Computed values

1. TaO2 (#88): PBEsol (remark: doubtful: the gap is so narrow that the bands may be crossed or inverted) calculated smallest direct gap 0.306 eV; vs experiment: TaO2 (P42/mnm): band gap 0.3 eV (film, spectroscopic ellipsometry)
2. Ta3TeI7 (P63mc), sheet, 2 layers: HSE06+D3(BJ) calculated smallest direct gap 0.652 eV
3. MgK2GeS4 (#5): HSE06 calculated smallest direct gap 4.172 eV
4. CdMgO2(001) slab (#59), 12.8 Å thick film: HISS calculated smallest direct gap 2.700 eV
5. Bi2PoSe2 (R3m): HISS calculated smallest direct gap 0.717 eV, hole mass (harmonic mean over directions) 0.203 m_e
6. Ag2KPSe4(100) slab (#121), 10.3 Å thick film: r2SCAN calculated smallest direct gap 1.318 eV
7. LaCuS2 (Pnma), (100) surface, 21.5 Å film: HSE06 calculated smallest direct gap 2.761 eV
8. stishovite (SiO2) (#136): HSEsol calculated smallest direct gap 7.728 eV; vs experiment: optical gap 8.75 eV (single crystal, 290 K, optical absorption threshold)
9. Cd2HgSe2Te (P3m1), (11-20) surface, 8.8 Å film: r2SCAN+D3(BJ) calculated smallest direct gap 1.439 eV
10. PbRa2TeO6(110) slab (#225), 9.2 Å thick film: HISS calculated smallest direct gap 2.278 eV
11. LaAuZnAs2 (P3m1), (11-20) surface, 8.6 Å film: HSE06 calculated smallest direct gap 1.215 eV
12. WSrBa2O6(010) slab (#12), 12.0 Å thick film: LDA calculated smallest direct gap 2.801 eV